Simulation summary

* MgEu4Ni (F-43m): PBE+U volume 33.5 Å3/atom
* rhombohedral ScGaO3 (R3c), uniaxial strain ε = -2% along [0001]: GGA-PBE (remark: doubtful) directionally averaged hole effective mass (harmonic mean) 2.012 m_0
* cubic Sr4V6WO16 (I-43m): PBE+U formation energy from the elements -2.63 eV/atom
* hexagonal ScRu3Fe3P4 (P-6m2): GGA-PBE formation energy from the elements -0.69 eV/atom
* hcp Mg (P6_3/mmc), biaxial ε∥ = -3.6%, (11-20) plane: GGA-PBE (remark: doubtful) avg. Fermi velocity vF 9.889 10⁵ m/s, energy relative to the unstrained structure 13.25 meV per atom
* Ca3NCl3 (Pm-3m), at 1 GPa: PBE+D3(BJ) volume 21.4 Å3/atom
* hexagonal MoVTe4 (P-6m2): rev-vdW-DF2 net magnetization 0.15 Bohr magnetons per atom
* tetragonal ordered ZnS0.5Se0.5 (P-4m2): MACE-MPA-0 (machine-learned potential) volume 21.9 Å3/atom
* zinc-blende CdTe (F-43m): GGA-PBEsol volume 34.4 Å3/atom; vs expt.: volume = 34.01 Å³/atom (diffraction)
* trigonal NbSi3C4 (P3m1): r²SCAN lowest optical phonon frequency at Γ (imaginary shown as negative) 80.73 cm^-1
* AlB2-type ErSi2, (0001) biaxial strain, ε∥ = -3%, ε⊥ = 0: r²SCAN net magnetization 0.91 Bohr magnetons per atom
* hexagonal MgSc2C2 (P-6m2), biaxial ε∥ = -1%, (0001) plane: GGA-PBE energy relative to the unstrained structure 2.590 meV per atom, average in-plane normal stress (+ tensile, − compressive) -2.463 GPa
* rhombohedral PbSnTe3 (R3m): r2SCAN+rVV10 volume 32.9 Å3/atom
* orthorhombic Ti2NbHfSi4 (Pmmm): PET-OMat-S (machine-learned potential) lowest optical phonon frequency at Γ (imaginary shown as negative) -73.89 cm^-1
* CoPtAl2 (Imm2): MS2 (remark: doubtful: it includes the strain energy of another functional's geometry) formation energy from the elements -0.79 eV/atom
* tetragonal LiZn2InS4 (I-42m), at 0.5 gigapascals: GGA-PBE lattice parameter along the a axis 5.532 Å, length of lattice vector c 11.16 Å, density ρ 3.700 g cm⁻³, average nearest-neighbor distance 2.384 Å, average of the 4 shortest interatomic distances from the S site 2.404 Å
* tetragonal ordered ZnGe0.25Si0.75As2 (P-4): MACE-MPA-0+D3(BJ) (machine-learned potential) volume 21.8 Å3/atom
* ZrTiSn2Te8 (P2/m): optB88-vdW DOS within ~0.4 eV of EF 0.564 states/eV per atom
* tetragonal HfNbSi2O8 (I-4m2): MACE-MPA-0 (machine-learned potential) volume 11.0 Å3/atom
* tetragonal MgAs2O6 (P-42_1m): MACE-MPA-0 (machine-learned potential) Debye temperature derived from elastic moduli 624.7 K
* trigonal YScGaN3 (P3m1): optB88-vdW formation energy from the elements -1.37 eV/atom
* BiInSTe2, sheet: GGA-PBE mean 2D Young's modulus 38.01 N/m
* orthorhombic CaPbHf2O6 (Pmm2): GGA-PBEsol volume 13.8 Å3/atom
* Bi2SeTe2, ultrathin sheet, -2% in-plane uniaxial strain perpendicular to the shortest lattice vector: r²SCAN (remark: doubtful) IP 6.11 eV
* CdHgS2 (P-4m2), +2% uniaxial strain along [110]: GGA-PBEsol mean lateral strain ε_lat -0.859 %
* monoclinic ordered Sn0.5Ge1.5SiN4 (Pm): GGA-PBEsol (remark: doubtful) directionally averaged hole effective mass (harmonic mean) 1.748 m_0
* Li4NiPdAs4 (C2/m): GGA-PBEsol lattice parameter along the a axis 12.58 Å, cell length b 5.364 Å, length of lattice vector c 5.051 Å, density ρ 4.799 g cm⁻³, average nearest-neighbor distance 2.516 Å, β (conventional cell) 91.02 deg
* monoclinic Cu2NiSn (Pm), uniaxial strain ε = +1% along [100]: GGA-PBEsol DOS within ~0.2 eV of EF 0.445 states/eV per atom, energy relative to the unstrained structure 0.412 meV per atom, σ (uniaxial, tension positive) 1.091 GPa
* rhombohedral Co3NiGe4 (R3), biaxial ε∥ = +0.8%, (0001) plane: r²SCAN (remark: doubtful: the k-mesh, or the interpolation on it, may be too coarse) DOS within ~0.2 eV of EF 0.417 states/eV per atom
* tetragonal Na2La2Zr3O10 (I4/mmm): r²SCAN (remark: doubtful) directionally averaged hole effective mass (harmonic mean) 1.504 m_0
* rhombohedral ordered AlSe0.5S0.5 (R3m): PBE+D3(BJ) electron effective mass 0.49 m_0
* monoclinic ordered Si0.5Ge0.5 (Cm), +3% shear deformation between [010] and [001]: optB88-vdW directionally averaged hole effective mass (harmonic mean) 0.127 m_0